Calculated properties

1. palladium diphosphide in No. 15: DFT (r2SCAN) energy of formation -0.45 eV/atom
2. rubidium dichloroiodate in No. 205: DFT (r2SCAN) energy of formation -1.27 eV/atom; vs lab value: RbICl2 (Pnma): formation enthalpy = -491.3 kJ/mol (powder, reaction calorimetry with aqueous silver nitrate)
3. CsCaSb in P4/nmm: DFT-PBE energy of formation -0.84 eV/atom
4. KScP2O6 in P63/mmc: DFT (r2SCAN) energy of formation -2.75 eV/atom
5. β-HfMo2O8 in C2/c: DFT (r2SCAN) energy of formation -2.55 eV/atom
6. stannous selenide in No. 221: hybrid DFT (HSE06) energy of formation -0.11 eV/atom; vs lab value: SnSe (Pnma): formation enthalpy = -91 kJ/mol
7. GdSi₃ in No. 221: DFT (r2SCAN) energy of formation -0.12 eV/atom
8. ScFeSi in No. 62: DFT (r2SCAN) energy of formation -0.61 eV/atom
9. LiAgMnBr₄ in No. 10: r2SCAN+U+rVV10 energy of formation -1.15 eV/atom
10. Mn₄Mo₃O₁₃ in No. 146: r2SCAN+U energy of formation -1.92 eV/atom
11. Cr₃N₂H in No. 166: DFT-PBE energy of formation -0.35 eV/atom
12. SrMgO₂ in No. 129: hybrid DFT (HSE06) energy of formation -2.67 eV/atom